Computed values

B20 PtGa, neutral platinum on the gallium site (PtGa), calculated in a cell of 32 atoms / PBE (remark: doubtful) / density of states within about 0.4 eV of the Fermi level: 0.361 states/eV per atom
3R-MoS2, ultrathin sheet, layer count 1 / rev-vdW-DF2 / electron affinity: 4.4 eV [experiment: MoS2 (P63/mmc): electron affinity = 4 eV]
GaP, (110) film, about 10 Å thick / HSE06@PBE / calculated smallest direct gap: 2.367 eV
GeSi3 [P3m1], (11-20) surface, 11.7 Å film, hydrogen-capped / PBE / distance between the film's outermost nuclei other than H: 9.781 Å / shortest distance between two atoms other than H: 2.358 Å
orthorhombic RuCuAl2(110) slab [Cmme], film 6.4 angstroms in thickness / PBE (remark: doubtful: it includes the strain energy of another functional's geometry) / surface energy: 1.6 J/m²
rhombohedral Pd4Se3S5 [R3] / PET-OMat-S (machine-learned potential) (remark: doubtful: the cell and its end members may not have kept one structure) / energy of mixing from PdSe2 and PdS2 in the Pa-3 structure: 15.59 meV/atom
cubic ScN(110) slab, film 4.7 angstroms in thickness / PBEsol / surface energy: 3.3 J/m²
delafossite AgAlO2 [R-3m], neutral oxygen vacancy defect (VO), calculated in a cell of 28 atoms / PBE / calculated widest gap near the Fermi level: 0.898 eV / calculated gap between filled and empty levels: 0.898 eV [experiment: undoped AgAlO2 (R-3m): optical gap = 3.6 eV (powder, diffuse reflectance)]
cubic SiSn(110) slab [F-43m], slab thickness 6.4 Å, H-passivated / PET-OMAD-S (machine-learned potential) / surface energy relative to the bulk and H2 molecules: 0.300 J/m²
orthorhombic Bi2Al4O9 [Pbam] / HSE06@PBE / calculated widest gap near the Fermi level: 3.990 eV / calculated gap between filled and empty levels: 3.990 eV
AgCuAl3 [P3m1], Au substituting for Ag (site 3 of 3), 1 in 9 / PBEsol / density of states within about 0.4 eV of the Fermi level: 0.303 states/eV per atom
monoclinic SnGe3O8 [P2] / r²SCAN+rVV10 / calculated band gap: 2.4 eV
ScGaAl2O6 [R3] / r2SCAN (remark: doubtful: it includes the strain energy of another functional's geometry) / energy of mixing from ScAlO3 and GaAlO3 in the R3c structure: 14.71 meV/atom
monoclinic BiSb3Se2Te4 [Cm] / HSE06@PBE (remark: doubtful: the gap is so narrow that the bands may be crossed or inverted) / calculated band gap: 0.0 eV
orthorhombic Bi2PCl2I [Pmn21], ultrathin sheet, layer count 1 / PBE+D3(BJ) / mean distance to the nearest neighbour: 2.743 Å / height between the outermost atoms: 8.606 Å / lattice constant a: 4.099 Å / lattice constant b: 8.179 Å
orthorhombic TaMo3S6Se2 [Imm2], neutral selenium vacancy defect (VSe), 24 atoms per supercell, pure elements as reference / r²SCAN+rVV10+SOC (remark: doubtful: it includes the strain energy of another functional's geometry) / formation energy: 2.9 eV
inverse Heusler Mn2RuSi(110) slab, film 4.1 angstroms in thickness / PBEsol / density of states within about 0.2 eV of the Fermi level: 0.794 states/eV per atom / spin polarisation near the Fermi level: -19.03 % / largest spin moment on one atom: 3.764 μB
monoclinic SnSSe [Cm], ultrathin sheet, 2 ML / PBE+D3(BJ) (remark: doubtful) / ionization potential: 6.0 eV
orthorhombic OsSe2(010) slab [Pnnm], film 14.9 angstroms in thickness / PBEsol / mean distance to the nearest neighbour: 2.417 Å / distance between the film's outermost nuclei: 13.54 Å / shortest distance between two atoms: 2.319 Å
tetragonal Hf3C2N(001) slab [I4/mmm], film 20.6 angstroms in thickness / LDA (VWN) (remark: doubtful: it includes the strain energy of another functional's geometry) / surface energy: 2.2 J/m²
Hg2ZnTe3 [Imm2], (010) surface, 6.9 Å film / HSE06 / electron affinity: 3.8 eV
α-PbF2 [Pnma], gold-for-lead substitution (AuPb), substitution level 1/8 / PBE / calculated widest gap near the Fermi level: 2.319 eV / calculated gap between filled and empty levels: 0.728 eV [experiment: undoped PbF2 (Fm-3m): band gap = 5.84 eV (298 K, reflectance)]
cubic SrF2 [Fm-3m], (111) surface, 13.2 Å film / PBEsol / surface energy: 0.4 J/m² [experiment: surface energy = 0.356 J/m² (single crystal, (111) face, cleavage)]
trigonal Ti4Al2CN(11-20) slab [P-3m1], film 7.6 angstroms in thickness / LDA (remark: doubtful: it includes the strain energy of another functional's geometry) / surface energy: 2.7 J/m²